| Crystal | Symmetry | System | Method | Remark | Mean atomic volume [Å³/atom] | expt. |
|---|---|---|---|---|---|---|
| MgIrZn2O6 | R3 | at 5 GPa | DFT (PBEsol) | - | 10 | - |
| LiNbIrAl | F-43m | - | PET-OMAD-S (machine-learned potential) | - | 14 | - |
| KInP2S7 | C2 | - | HSE06 hybrid DFT | - | 27 | volume = 24.74 Å³/atom (diffraction) |
| PdSn3 | Cmce | (001)-plane biaxial strain: +0.5% | SevenNet-0 (machine-learned potential) | - | 24 | unstrained PdSn3 (Cmce): volume = 22.60 Å³/atom (diffraction) |
| Co2Ag2Cu3 | R3m | at 9 GPa | PET-OMat-S (machine-learned potential) | - | 13 | - |
| Sb2Se2Te | R-3m | +1% uniaxial strain along [0001] | r2SCAN+D3(BJ) | - | 29 | unstrained Sb2Se2Te (R3m): volume = 28.79 Å³/atom (diffraction) |
| Pt6CuSb | P4/mmm | 33% unlike-species pairs, P4/mmm ordering | DFT (PBEsol) | - | 15 | - |
| NbWCN | P3m1 | - | LAK | - | 11 | - |
| Ti4W5 | P-3m1 | (10-10)-plane biaxial strain: +2% | EAM (force field) | - | 17 | - |
| ZnSc4As4S | R3m | - | r2SCAN meta-GGA | - | 27 | - |
| VCu8 | I4/mmm | - | r2SCAN meta-GGA | not the ground state | 12 | - |
| Li2InGaSe4 | I-42m | - | HSE06 hybrid DFT | doubtful: it relaxed to a cell whose proportions differ from the given one's by over 8% | 27 | - |
| Mn5FeCo6 | Cmmm | - | DFT (PBEsol) | - | 11 | - |
| NiV2Se6 | C2/m | - | r2SCAN+rVV10 | - | 20 | - |
| Ga2Al4P3Sb3 | P-4m2 | (001)-plane biaxial strain: -3.6% | DFT (PBEsol) | - | 23 | - |
| Ti3MoCu4 | R-3m | - | DFT (PBEsol) | - | 14 | - |